DFT results

compound  space group  case  theory  remark  result  lab value
K<sub>2</sub>NiO<sub>2</sub>  I4/mmm  -  PBEsol  -  computed E<sub>g</sub> 0.70 eV  -
cubic perovskite strontium metasilicate  -  S<sub>O</sub>, substitution level 1/24  HSE06  -  substitution energy 5.33 eV  -
Y2ScN3  Immm  Se substituting for N (site 2 of 2), 3.7% Se  HSE06  -  computed width of the largest electronic gap close to E<sub>F</sub> 1.022 eV; computed highest occupied to lowest unoccupied eigenvalue gap 0.000 eV  -
Ba<sub>2</sub>Ag<sub>4</sub>SbAs<sub>3</sub>  P-4m2  V<sub>Ag</sub><sup>0</sup> (site 3 of 3), 30-atom supercell, referenced to the pure elements  r²SCAN+D3(BJ)-ATM  doubtful: it includes the strain energy of another functional's geometry  formation enthalpy 0.38 eV  -
Ti<sub>4</sub>V<sub>2</sub>C<sub>3</sub>N<sub>3</sub>  P4mm  Cr<sub>V</sub> (next to 4 C and 2 N), substitution level 1/8  r2SCAN  doubtful: the cells may differ in a second way, such as a distortion that only some of them made, so their differences needn't come from the stated change  density of states within about 0.4 eV of the Fermi energy 0.388 states/eV per atom  -
Ag3SbTe4  C2/m  neutral Te vacancy (next to 5 Ag and 1 Sb), 24-atom cell, from the pure elements  HSE06  doubtful: it includes the strain energy of another functional's geometry  formation enthalpy 0.46 eV  -
CdZnSSe  Pmm2  Li<sub>Zn</sub> (site 2 of 3), substitution level 1/6  r²SCAN+D4  -  computed width of the largest electronic gap close to E<sub>F</sub> 1.684 eV; computed highest occupied to lowest unoccupied eigenvalue gap 0.000 eV  Cd0.5Zn0.5S0.5Se0.5 (wurtzite, P63mc): band gap 2.45 eV (film, 300 K, optical transmission)
VMo<sub>4</sub>Si<sub>3</sub>  -  (101)-cut slab, roughly 11 angstroms thick, using the ordered phase's crystallographic axes, outermost molybdenum atoms replaced by niobium  PBEsol  -  density of states within about 0.2 eV of the Fermi energy 0.821 states/eV per atom  -
YCuAl<sub>2</sub>  C2/m  -  rev-vdW-DF2  -  density of states within about 0.4 eV of the Fermi energy 0.525 states/eV per atom  -
MoIr2Co  I4/mmm  (100) surface, 5.7 Å film  vdW-DF-cx  -  density of states within about 0.2 eV of the Fermi energy 1.662 states/eV per atom; spin polarisation of the electronic states near the Fermi level -20.57 %; largest atomic spin magnetic moment 1.508 Bohr magnetons  -
MgCd<sub>2</sub>STe<sub>2</sub>(010) surface  Cm  8.8-Å-thick slab  r²SCAN+D3(BJ)-ATM  -  ionization energy 5.99 eV  -
ordered Mg<sub>0.6</sub>Zn<sub>0.4</sub>(100) surface  Immm  6.6-Å-thick slab  r²SCAN+D3(BJ)  doubtful  density of states within about 0.2 eV of the Fermi energy 0.423 states/eV per atom  -
Ta6Ru5Rh  C2/m  (100) surface, 12.5 Å film  HSE06  -  electron work function 4.55 eV  -
Ca<sub>2</sub>IrNiO<sub>6</sub>  C2/m  Pt<sub>Ir</sub>, substitution level 1/4  r²SCAN+rVV10  -  net μ<sub>spin</sub> per cell 15 Bohr magnetons; largest atomic spin magnetic moment 1.745 Bohr magnetons  -
Ta2Pt9Al  P4/mmm  Nb substituting for Ta, 1 in 4  PBEsol  -  density of states within about 0.4 eV of the Fermi energy 0.656 states/eV per atom  -
CsKSeF6  P312  neutral H interstitial, 27-atom cell  PBEsol  -  computed width of the largest electronic gap close to E<sub>F</sub> 3.572 eV; computed highest occupied to lowest unoccupied eigenvalue gap 3.572 eV  -
TaNb<sub>2</sub>Se<sub>6</sub>H<sub>3</sub>  Cm  -  optB88-vdW  -  formation energy from the elements -0.79 eV/atom  -
PdSnSe4  P2/m  sheet, 3 layers  r²SCAN+D3(BJ)  -  cleavage energy E<sub>cl</sub> 0.43 J m-2  -
HfSn<sub>2</sub>S<sub>6</sub>  P-31m  atomically thin sheet, 1-layer-thick film  r²SCAN+D3(BJ)  -  cleavage energy E<sub>cl</sub> 0.28 J m-2  -
fluorite-type PtIn<sub>2</sub>(311) surface  -  7.7-Å-thick slab  HSE12  -  electron work function 4.40 eV  -
SrPtZn(11-20) surface  P6<sub>3</sub>/mmc  4.3-Å-thick slab  r2SCAN  doubtful  density of states within about 0.2 eV of the Fermi energy 0.243 states/eV per atom  -
RhPtGe  F-43m  neutral Pt-on-Rh antisite, 24-atom cell  HSE06  -  density of states within about 0.4 eV of the Fermi energy 0.258 states/eV per atom  -
CdZn3S2Te2  Cm  -  HSE06  -  computed width of the largest electronic gap close to E<sub>F</sub> 0.937 eV; computed highest occupied to lowest unoccupied eigenvalue gap 0.937 eV  -
NaAuCo<sub>2</sub>O<sub>4</sub>  C2/m  -  r2SCAN  doubtful  orientationally averaged effective hole mass (harmonic average) 4.737 m₀  -